CrMoN2 (No. 164) (P-3m1 order with 62% unlike pairs) was studied in DFT-r2SCAN, where its spin polarization near the Fermi level equals 4.50 %. Within rSCAN, a nanosheet of InSbS3 (remark: doubtful) is found to have a VBM depth below vacuum of 6.6 eV. In the lab, Cu2O (Pn-3m) shows a shear modulus of 10.35 GPa (cuprite), a Young's modulus of 30.12 GPa, a C11 of 121 GPa (cuprite, simple cubic, quoted earlier experiment), a C12 of 108.6 GPa (cuprite, 293 K) and a C44 of 10.9 GPa (4 K, ultrasonic pulse echo). cuprite Cu2O was studied in r2SCAN+D3(BJ), where its modulus of rigidity (Hill average) equals 3.38 GPa, its Hill-averaged Young's modulus equals 10.06 GPa, its elastic stiffness coefficient c11 equals 137.7 GPa, its elastic stiffness coefficient c12 equals 125.7 GPa and its elastic stiffness coefficient c44 equals 2.26 GPa. Al3Sn (No. 194) (on the lattice of Ti3Sn) was studied in DFT (LDA), where its N(E) within ~0.2 eV of E_F equals 0.433 states/eV per atom. Within SevenNet-0 (machine-learned potential), ZrSe2 (No. 194) (remark: doubtful: it includes the strain energy of another functional's geometry) is found to have a total-energy difference E − E_P42/nmc of -85.63 meV atom⁻¹. BSbO4 (No. 181) was studied in DFT-PBE, where its theoretical E_g equals 2.0 eV. CsRbAgAsCl6 (No. 216) (on the lattice of CsRbAgSbCl6) was studied in TPSS, where its harmonic average of the effective mass of holes over crystal directions equals 0.503 m_0. LiPd2Mg (No. 225) was studied in DFT-PBE, where its formation energy equals -0.6 eV/atom. Within DFT-PBEsol, monoclinic HfO2 (P21/c) (at 7.5 GPa) is found to have a longest Hf bond length in the first coordination shell of 2.188 Å and a volume change of -4.311 %. PdPt3Ge4 (No. 6) (+0.75% biaxial strain in the (010) plane) was studied in PET-OMAD-S (machine-learned potential), where its volume per atom equals 16 Å3/atom. Within revPBE, a sheet of NiSBr is found to have a WF of 5.3 eV. ordered Hf0.25Zr0.75O2 (No. 65) was studied in DFT-r2SCAN, where its theoretical lowest direct bandgap equals 4.158 eV. Within MACE-MPA-0 (machine-learned potential), Ta2Nb2Mo2C3 (No. 12) (+1.5% biaxial strain in the (001) plane) is found to have an energy relative to the unstrained structure of 8.346 meV atom⁻¹ and an average in-plane stress (σ_xx + σ_yy)/2 (tensile > 0) of 6.365 GPa. Within DFT-PBEsol, YScGa2O6 (P-3m1) (+3% biaxial strain in the (10-10) plane, other dimensions held) is found to have an electron band mass of 0.33 m_0. ordered Sc0.75Al0.25N (No. 12) (-2.4% biaxial strain in the (001) plane, other dimensions held) was studied in DFT-PBEsol, where its average nearest-neighbor distance equals 2.113 Å, its shortest Sc–neighbor distance in the first coordination shell equals 2.142 Å and its longest Sc bond length in the first coordination shell equals 2.229 Å. Within DFT-HSE06, Cd3MnAs2I2 (No. 156) (+2% uniaxial strain along [1-100]) is found to have a largest single-site spin moment (m_max) of 4.459 μB.